Calculated properties

AlTmO3 perovskite; hybrid DFT (HSE06) (remark: 4f levels left out); calculated band gap: 7.90 eV
Al3BeZn5LiAs2S8 (space group #1); hybrid DFT (HSE06); calculated band gap: 3.43 eV
N8O15PdP8F48 (space group #6); HSE06+D3; calculated band gap: 3.10 eV
Li2MgO2 (space group P-3m1); hybrid DFT (HSE06); calculated band gap: 6.88 eV
Zn5Cd2Cu2GeS10 (space group #5); DD-r2SCANH with spin-orbit coupling; calculated band gap: 2.27 eV
MnF2 (space group Pbcn); r2SCANh; calculated band gap: 4.27 eV; vs experimental value: MnF2 (phase not stated): band gap = 9.9 eV (polymorph uncertain)
Ir4Si5 (space group #11); DFT (r2SCAN); calculated band gap: 0.00 eV
ordered CaHf0.5Ti0.5O3 (space group #146); DD-r2SCANH with spin-orbit coupling; calculated band gap: 6.66 eV
CrBi4GdGe6Te15 (space group #143); r2SCAN+rVV10; calculated band gap: 0.55 eV
ZrSc7Ca4O16 (space group #26); DFT (r2SCAN); calculated band gap: 0.00 eV
ThAl2SrO6 (space group #63); DD-RSH-CAM with spin-orbit coupling; calculated band gap: 6.93 eV
Sn3Zn2CdN6 (space group #5); hybrid DFT (HSE06); calculated band gap: 1.00 eV
CaMg9Si10As20 (space group C2); hybrid DFT (HSE06); calculated band gap: 1.78 eV
tetragonal germanium dioxide; G0W0 with spin-orbit coupling; calculated band gap: 4.49 eV; vs experimental value: band gap = 4.68 eV (rutile)
orthorhombic germanium monosulfide; DD-r2SCANH with spin-orbit coupling; calculated band gap: 1.74 eV; vs experimental value: band gap = 1.74 eV (orthorhombic, 4.2 K)
PtPd2Se (space group #63); DFT (r2SCAN); calculated band gap: 0.00 eV
rhombohedral aluminum carbide; GW (G0W0@r2SCAN); calculated band gap: 2.40 eV; vs experimental value: band gap = 2.3 eV (single crystal, optical absorption)
B15AsN16 (space group C2/m); HSE06+D3; calculated band gap: 4.51 eV
TaZn2Cu3O6 (space group #12); HSEsol; calculated band gap: 2.96 eV
RbGaSe3 (space group R-3); hybrid DFT (HSE06); calculated band gap: 2.56 eV
Y2Zr4C5ClF (space group R3m); hybrid DFT (HSE06); calculated band gap: 0.00 eV
Er2SrTe4 (space group #10); r2SCAN+rVV10 (remark: 4f levels left out); calculated band gap: 0.95 eV
B24SbAs23 (space group #157); hybrid DFT (HSE06); calculated band gap: 1.72 eV
Sr2FeTiO6 (space group I4/m); hybrid DFT (HSE06); calculated band gap: 1.19 eV
InCs2Br5 (space group #123); hybrid DFT (HSE06); calculated band gap: 2.85 eV
GaScGe (space group #63); DFT (r2SCAN); calculated band gap: 0.00 eV
TlGa3(BO3)4 (space group P2/c); r2SCAN+rVV10; calculated band gap: 3.26 eV
As2Te2S (space group #166); hybrid DFT (HSE06); calculated band gap: 1.02 eV
PbCaS2 (space group #227); hybrid DFT (HSE06); calculated band gap: 2.81 eV
Ti3Zn2O8 (space group #212); hybrid DFT (HSE06); calculated band gap: 4.42 eV
Ta4PdS8 (space group #194); DFT (r2SCAN); calculated band gap: 0.00 eV
PaLiO3 (space group #167); hybrid DFT (HSE06); calculated band gap: 5.17 eV